First-principles data

With rigid-ion Morse (force field), we obtain for BaO$_2$Sr in No. 166 (under +0.75% shear between [0001] and [11-20]) (remark: without LO-TO splitting) a top optical phonon of 437 cm-1. With PET-MAD-S 1.6 (machine-learned potential), we obtain for MgSc2S4 in Fd-3m (on the lattice of MgIn2S4) (remark: without LO-TO splitting) a top optical phonon of 341 cm-1. With PET-OMat-S (machine-learned potential), we obtain for rocksalt CSi (+3.6% axial strain along [111] at fixed cross-section) an energy relative to the unstrained cell of 23.71 meV/atom and a uniaxial stress, positive in tension of 23.06 GPa. With PET-OMAD-S (machine-learned potential), we obtain for AuGaScY in No. 215 a transverse speed of sound in a polycrystal of 1.844 km/s and an elastic Debye temperature of 225.7 K. With PBE, we obtain for CaIrO3 in I4/mcm a volume of 12 Å³/atom. Experiment gives CaIrO3 (Cmcm) a volume of 11.31 Å³/atom (205 K, diffraction). Calculations on GaInLiPt in No. 216 (constrained to the LiPtAgGa lattice) with PET-OMAD-S (machine-learned potential) (remark: without LO-TO splitting) yield a top optical phonon of 355 cm-1. With SevenNet-0 (machine-learned potential), we obtain for Sn3Ge8Si3 in Cm a lowest optical phonon at the zone centre (negative if imaginary) of 27.28 cm⁻¹. Calculations on MnO$_3$Zn$_2$ in No. 8 with rigid-ion Morse (force field) yield a volume of 12 Å³/atom. With rev-vdW-DF2, we obtain for a sheet of CdPb3O4 (+0.8% biaxial strain in its plane) (remark: doubtful) an ionization energy of 4.3 eV. Calculations on wurtzite GaN (P = 8 GPa) with HSE06@PBE yield a theoretical band gap of 3.5 eV. In the lab, GaN (2H, P63mc) at ambient pressure shows a band gap of 3.39 eV (direct). With TPSS, we obtain for HfSi$_4$Ti$_3$ in No. 11 a theoretical band gap of 0.0 eV. Calculations on AlGaP$_2$ in No. 115 (-2.25% [110] uniaxial strain) with GFN1-xTB (tight binding) yield a volume of 22 Å³/atom.